* bismuth oxysulfide (Bi2O2S) (Fmmm), neutral Bi monovacancy, 25-atom supercell: PBEsol (remark: doubtful: the moment doesn't fit the electron count, so bands are partly filled on this k-mesh) net spin moment of the cell 0.572 μB, largest spin moment on one atom 0.090 μB
* HfTiO4 (C2/m), neutral O vacancy (site 1 of 4), 36-atom cell, from the pure elements: r²SCAN (remark: doubtful: it includes the strain energy of another functional's geometry) formation energy 6.54 eV
* ordered Hf0.25Ti0.75O2 (Amm2): PET-MAD-S 1.6 (machine-learned potential) volume 11.0 Å³ per atom
* Sc4YN5 (C2/m): PET-OMat-S+D3(BJ) (machine-learned potential) (remark: without LO-TO splitting) highest zone-center phonon 618 cm⁻¹
* GaAlIn2P2As2 (Fmm2): r²SCAN mean distance from Al to its 4 nearest neighbours 2.432 Å
* Zr3N2O3 (Cmc2_1): r²SCAN calculated widest gap near the Fermi level 3.234 eV, calculated gap between filled and empty levels 3.234 eV
* B1 hafnium carbide: PBE density of states within about 0.4 eV of the Fermi level 0.139 states/eV per atom
* SnTiBa2O6 (P4mm): PBE0 calculated band gap 4.44 eV
* ordered Sn0.5Ge0.5S (Pmn2_1): PBE0@PBE calculated widest gap near the Fermi level 1.810 eV, calculated gap between filled and empty levels 1.810 eV
* Nb2SbO7F (Amm2): SevenNet-0 (machine-learned potential) formation energy -2.17 eV per atom
* Pt (Fm-3m), neutral Pt vacancy, 27-atom cell: r²SCAN density of states within about 0.4 eV of the Fermi level 1.399 states/eV per atom
* Al4Se3S (P3m1), neutral Cu interstitial, 32-atom cell, from the pure elements: PBE (remark: doubtful: it includes the strain energy of another functional's geometry) formation energy 1.02 eV
* iron oxychloride (FeOCl) (Pmmn), two-dimensional structure, number of layers: 1: r²SCAN (remark: not the ground state) largest spin moment on one atom 3.816 μB
* Li3Cl2I (I4/mmm): LDA formation energy -1.79 eV per atom
* alpha-germanium selenide (Pnma), two-dimensional structure, number of layers: 2: rev-vdW-DF2 calculated band gap 0.99 eV; vs measured: GeSe (Pnma): band gap 1.26 eV (nanostructure, 4 layers, diffuse reflectance)
* bcc molybdenum(111) slab, d_slab = 4.5 Å: PET-OMat-S (machine-learned potential) surface energy 2.96 J/m²; vs measured: Mo (Im-3m): mean surface energy 1.96 J/m² (at melting point)